Computed values

Calculations on TiMoN2 (space group I41/amd) with r2SCAN+rVV10 (remark: doubtful: it includes the strain energy of another functional's geometry) yield a formation energy per atom of -1.15 eV per atom.

With HSE06, we obtain for Cs2MgPbSe4 (space group I-42m) (on the lattice of Cs2MgPbTe4) a calculated energy gap of 1.88 eV.

Calculations on CaAl2O4 (space group Fd-3m) with MS0 yield a formation energy per atom of -3.12 eV per atom. When CaAl2O4 (P21/c) is measured, the formation enthalpy is -2327 kJ/mol (298 K).

With PET-OMat-S (machine-learned potential), we obtain for Al4NP2As (space group No. 160) a single-crystal elastic constant C44 of 37.25 GPa, a Voigt-Reuss-Hill Poisson ratio ν_VRH of 0.309, an empirical-model Hv of 5.729 GPa, a polycrystalline longitudinal sound velocity of 6.921 km s⁻¹, a polycrystalline transverse sound velocity of 3.637 km s⁻¹ and a Debye temperature ΘD from the average sound velocity of 456.0 K.

With PBEsol, we obtain for Al6As5Sb (space group P3m1) (+3% biaxial strain in the (0001) plane) (remark: without LO-TO splitting) a highest Γ-point phonon frequency of 368 1/cm.

Calculations on the W-Pd compound WPd2 (space group No. 71) ((001) plane strained biaxially by +1%) with AM05 yield a volume of 14.6 Å³/atom.

With r2SCAN, we obtain for the gadolinium rubidium thallium sulfide Gd3Rb2TlS6 (space group No. 12) a bulk modulus K of 46 GPa.

With r2SCAN, we obtain for SrH2PbO2BrCl (space group Cm) a shortest Sr–neighbor distance in the first coordination shell of 2.486 Å and a longest Sr bond length in the first coordination shell of 2.560 Å.

Calculations on the aluminum sulfide Al2S3 (space group No. 60) with PBEsol yield a volume of 16.6 Å³/atom.

Calculations on GeSi7 (space group No. 115) ((001) plane strained biaxially by +3%) with PBEsol (remark: without LO-TO splitting) yield a highest Γ-point phonon frequency of 472 1/cm.

With r2SCAN, we obtain for the potassium telluride KTe (space group No. 55) (remark: without LO-TO splitting) a highest Γ-point phonon frequency of 158 1/cm.

Calculations on GeSnS3Te (space group P3m1) with r2SCAN+D3(BJ) yield a length of lattice vector a of 3.618 Å, a c lattice constant of 12.20 Å, a volumetric mass density of 4.984 g/cm3, a nearest-neighbor distance averaged over all atoms of 2.573 Å, a shortest Sn–neighbor distance in the first coordination shell of 2.555 Å and a longest Sn bond length in the first coordination shell of 2.555 Å.

With PBEsol, we obtain for Y3Ir2Zn (space group P4/mmm) (on the lattice of Y3Ir2Au) an e-ph resistivity at 300 K (I ∥ ab) of 16.59 micro-ohm cm, a phonon-limited resistivity along the c axis at 300 K of 31.19 micro-ohm cm and an electronic mean free path at T = 300 K of 9.933 nm.

Calculations on BNbO4 (space group No. 216) with HSE06+BSE yield a binding energy of the first direct exciton of 2.149 eV, an EX (lowest bright state) of 4.551 eV and a n(589 nm) with excitonic effects of 1.778.

Calculations on Ba2GaNbO6 (space group Fm-3m) with G0W0+BSE yield a binding energy of the first direct exciton of 1.016 eV and a n(589 nm) with excitonic effects of 2.163.

With SG4, we obtain for the indium gallium aluminum nitride InGa2Al2N5 (space group No. 44) (remark: doubtful: it includes the strain energy of another functional's geometry) a formation energy per atom of -0.72 eV per atom.

With PBEsol, we obtain for the Mg-Y-Au-Cd compound MgYAu2Cd2 (space group No. 164) a single-crystal elastic constant C33 of 100.6 GPa, a single-crystal elastic constant C44 of 18.36 GPa, a Voigt-Reuss-Hill Poisson ratio ν_VRH of 0.382, a polycrystalline longitudinal sound velocity of 3.388 km s⁻¹, a polycrystalline transverse sound velocity of 1.481 km s⁻¹ and a Debye temperature ΘD from the average sound velocity of 181.8 K.

Calculations on Mg4Te3Se (space group No. 186) with GW (G0W0@r2SCAN) yield a calculated energy gap of 3.81 eV.

Calculations on TaWSiC3 (space group No. 156) with PET-OMat-S (machine-learned potential) yield a single-crystal elastic constant C44 of 34.07 GPa, a Voigt-Reuss-Hill Poisson ratio ν_VRH of 0.362, a polycrystalline longitudinal sound velocity of 5.560 km s⁻¹, a polycrystalline transverse sound velocity of 2.583 km s⁻¹ and a Debye temperature ΘD from the average sound velocity of 372.5 K.

With PBEsol, we obtain for the silver bismuth oxide AgBiO2 (space group No. 166) a relative total energy (C2/m phase taken as zero) of 29.28 meV/atom.

Calculations on Al3BP4 (space group No. 115) (cell parameters taken from Ga3BP4) with DD-RSH-CAM yield a calculated lowest direct bandgap of 1.808 eV.

With PET-OMat-S+D3(BJ) (machine-learned potential), we obtain for the indium gallium nitride InGa3N4 (space group No. 115) (ε_[100] = +2.25%, uniaxial) a strain energy Es of 4.502 meV/atom and a uniaxial stress (tension positive) of 5.010 GPa.

Calculations on ScInAl2N4 (space group R-3m) (at 7.5 GPa) with r2SCAN (remark: doubtful: the k-mesh, or the interpolation on it, may be too coarse) yield a Tr(κL)/3 at 300 K of 15.79 W/(m K), a κph ∥ c at 300 K of 10.06 W/(m K) and an orientation-averaged phonon thermal conductivity at 300 K for isotopically pure material of 15.81 W/(m K).

With WC, we obtain for Ba2H3Br (space group P-3m1) a volume of 20.8 Å³/atom. In experiments on it, the volume is 21.56 Å³/atom (diffraction).

With MACE-MPA-0 (machine-learned potential), we obtain for the tantalum tungsten silicide TaW3Si8 (space group No. 47) (remark: without LO-TO splitting) a highest Γ-point phonon frequency of 406 1/cm.

Calculations on the Ta-Cr compound Ta5Cr (space group No. 164) with PBEsol yield a volume of 16.6 Å³/atom.

Calculations on SiGe (space group No. 45) with LDA yield a formation energy per atom of 0.14 eV per atom.

With HLE17, we obtain for the scandium aluminum phosphide ScAl4P5 (space group No. 82) (remark: doubtful) a conduction-band effective mass of 1.39 m₀.

Calculations on CaBi2SO3 (space group No. 8) with r2SCAN yield a mean electronic dielectric constant ε∞ of 4.781 and an orientationally averaged refractive index in the long-wavelength limit of 2.187.

With r2SCAN, we obtain for In3Al2AsSb4 (space group No. 160) a lowest zone-center optical phonon frequency (negative if imaginary) of 29.12 1/cm.

With LDA, we obtain for LiGeNO (space group No. 59) a conduction-band effective mass of 0.33 m₀.

With PBEsol, we obtain for the Ti-Rh compound Ti2Rh (space group No. 139) (+1% (100) biaxial strain, out-of-plane dimension fixed) a density of states within about 0.2 eV of the Fermi energy of 0.501 states/eV per atom, a mean Fermi velocity ⟨vF⟩ of 3.917 10⁵ m/s, a strain energy Es of 3.633 meV/atom and an average in-plane normal stress (+ tensile, − compressive) of 3.823 GPa.